DFT results

When unstrained As1 Te1 U1 (I4/mmm) is measured, the saturation moment per atom is 0.43 μB (magnetization). As1 Te1 U1 (space group P4/nmm, No. 129) ((001)-plane biaxial strain: +1.5%) was studied in AM05, where its magnetic moment equals 0.70 μ_B/atom. Ti5W (space group P6/mmm) was studied in r2SCAN+rVV10 (remark: doubtful: it includes the strain energy of another functional's geometry), where its heat of formation equals 0.06 eV atom⁻¹. TiCr5Ga2 (space group P-4m2) (+1.5% uniaxial strain along [100]) was studied in r²SCAN, where its electronic DOS in a window of about ±0.2 eV centered on the Fermi energy equals 0.683 states/eV per atom, its total energy per atom referenced to zero strain equals 2.273 meV atom⁻¹ and its uniaxial tensile stress (negative in compression) equals 4.327 GPa. Ga2 Ni3 Sc1 (space group P63/mmc, No. 194) (-3% [0001] uniaxial strain, lateral dimensions fixed) was studied in mTASK, where its electronic DOS in a window of about ±0.4 eV centered on the Fermi energy equals 0.409 states/eV per atom. InGa4AlN6 (space group P3) was studied in GGA-PBEsol, where its median ħω of optical transitions equals 7.089 eV and its direction-averaged hole mass mh (harmonic mean) equals 0.426 m_e. Within MACE-MPA-0 (machine-learned potential), Ba2 Cu1 Pt1 Sb2 (space group P-6m2, No. 187) ((0001)-plane biaxial strain: -3%) is found to have a total energy per atom referenced to zero strain of 25.30 meV atom⁻¹ and an average in-plane stress (tensile positive) of -4.752 GPa. Hf1 Pt1 S8 Sn2 (space group P3m1, No. 156) ((0001)-plane biaxial strain: +1.2%) was studied in rev-vdW-DF2, where its absorption edge at α = 10 μm⁻¹ equals 1.712 eV, its power reflection coefficient at 589 nm equals 37.97 %, its real refractive index (589 nm) equals 3.844, its k (589 nm) equals 1.151, its real refractive index (193 nm) equals 2.439 and its k (193 nm) equals 2.195. In experiments on unstrained TiGe2 (Fddd), the band gap is 0 eV (metallic, no gap). C54 titanium digermanide (space group Fddd, No. 70) (ε_[100] = +3%, uniaxial) was studied in HISS+SOC, where its calculated band gap Eg equals 0.00 eV.